r2SCAN predicts that Sr2SiO4 (#11) has a volume of 15 Å³/atom. PBEsol predicts that WSi3C4 (#38) (-3% isotropic strain within the (001) plane) (remark: without LO-TO splitting) has a top optical phonon of 845 cm-1. PBEsol gives TaIr2Ga (P4/mmm) a density of states within about 0.2 eV of the Fermi level of 0.389 states/eV per atom, a mean Fermi velocity of 7.545 10⁵ m/s, a shear modulus (Hill average) of 124.5 GPa, a Young's modulus (Hill average) of 324.3 GPa, an elastic constant C11 of 466.5 GPa and an elastic constant C12 of 154.8 GPa. r2SCAN gives Rb2MgGeTe4 (#121) a hole mass (harmonic mean over directions) of 0.745 m_e. r2SCAN predicts that AgCuNi2O4 (#187) has a transverse speed of sound in a polycrystal of 2.175 km/s and an elastic Debye temperature of 332.0 K. rVV10 predicts that CeNI (#129) (remark: without LO-TO splitting) has a top optical phonon of 510 cm-1. PBEsol predicts that ZrMo2O8 (C2/c) (-2% uniaxial strain along [100]) has a volume of 13 Å³/atom. When unstrained ZrMo2O8 (C2/c) is measured, the volume is 13.00 Å³/atom (diffraction). PBEsol+SOC gives Ti4Co7Ni (#10) (remark: doubtful: it includes the strain energy of another functional's geometry) an energy of mixing from TiCo2 and TiNi2 in the Fd-3m structure of 4.750 meV/atom. r2SCAN+D3(BJ) predicts that In2Sb2S3Se3 (#160) (+2% biaxial strain in (0001), no Poisson relaxation) has an energy relative to the unstrained cell of 7.929 meV/atom and a mean in-plane stress, positive in tension of 2.455 GPa. r2SCAN predicts that Ti2AlC (R-3m) has a density of states within about 0.2 eV of the Fermi level of 0.326 states/eV per atom, a mean Fermi velocity of 4.535 10⁵ m/s, a Drude plasma energy (mean over directions) of 3.751 eV, a Drude plasma energy (in the basal plane) of 4.373 eV, a Drude plasma energy (along c) of 1.991 eV and a resistivity times mean free path, ρλ (mean over directions) of 17.42 10⁻¹⁶ Ω m². r2SCAN gives TiZrIn (#194) a density of 6.922 g/cm³, a mean distance to the nearest neighbour of 2.863 Å, a lattice constant a of 4.863 Å, a lattice constant c of 5.947 Å and a mean distance from the Ti site to its 11 nearest neighbours of 3.039 Å. PBEsol gives B4PAsSb2 (#38) (-0.75% isotropic strain within the (010) plane) a lowest optical phonon at the zone centre (negative if imaginary) of 94.63 cm⁻¹, a mean lattice thermal conductivity at 300 K of 173.4 W/(m K) and a mean lattice thermal conductivity at 300 K with a single isotope of each element of 208.3 W/(m K). HSE06 gives Zr2InN (#160) (remark: without LO-TO splitting) a top optical phonon of 520 cm-1. HSE06 predicts that HfNbCr4 (F-43m) (+3% biaxial strain in the (110) plane) has a calculated band gap of 0.0 eV. PET-MAD-S 1.6 (machine-learned potential) predicts that BaPbTe2 (#160) (remark: without LO-TO splitting) has a top optical phonon of 108 cm-1. evGW0@r2SCAN predicts that cooperite (PtS) (+2% strain along [100], no Poisson relaxation) has a calculated smallest direct gap of 1.502 eV. Experimentally, PtS (tetragonal, B17, P42/mmc) has a band gap of 0.64 eV (polycrystal, thermal gap, p-type). OFR2 gives MgHfIrAl (F-43m) a volume of 16 Å³/atom. r2SCAN predicts that BeAg2SnTe3Se (#1) (remark: without LO-TO splitting) has a top optical phonon of 452 cm-1. r2SCAN gives TiSiO4 (#216) a volume of 21 Å³/atom. PBEsol gives Ga3AlP3Sb (#38) a volume of 22 Å³/atom. PBEsol gives Pd3Ni3CuAu2In3 (#2) (remark: doubtful: the average over energy may be far from the value at the Fermi level itself, and can even change the other way) a density of states within about 0.4 eV of the Fermi level of 0.411 states/eV per atom. WC gives Y2CuAu (#225) (remark: doubtful: it includes the strain energy of another functional's geometry) an energy of formation of -0.6 eV/atom. r2SCAN gives CdNiC2O6 (#148) (+2% biaxial strain in (0001), no Poisson relaxation) (remark: doubtful: two programs disagree under PBEsol) an energy relative to the unstrained cell of 8.465 meV/atom. LAK predicts that Ta3TiW4 (P4/mmm) has a volume of 17 Å³/atom. r2SCAN+rVV10 gives MgCdS2 (#160) an energy of formation of -1.2 eV/atom. HSE06 predicts that CsRb3Se2 (#115) (in the unit cell of CsRb3S2) has a calculated band gap of 2.7 eV. HSE06 predicts that CsSnFBr2 (P21/m) has a volume of 33 Å³/atom. PET-OMat-S (machine-learned potential) predicts that Ti3PdAg2 (#123) (remark: without LO-TO splitting) has a top optical phonon of 220 cm-1. LDA predicts that Cs2MgPbTe4 (I-42m) has a volume of 37 Å³/atom. r2SCAN+rVV10 predicts that Pb2In2STe4 (#164) (remark: doubtful: the gap is so narrow that the bands may be crossed or inverted) has a calculated band gap of 0.1 eV. AM05 gives Rb2AuAs (#63) a volume of 33 Å³/atom. r2SCAN+rVV10 predicts that RePd2PtO6 (#65) (remark: doubtful: it includes the strain energy of another functional's geometry) has an energy of formation of -0.7 eV/atom.